DFT results

Within PBEsol ΔSCF, scaled to measurement, Ca2P2Se6 (P21/c) is found to have an estimated energy of the first Ce³⁺ 4f–5d absorption band of 2.92 eV.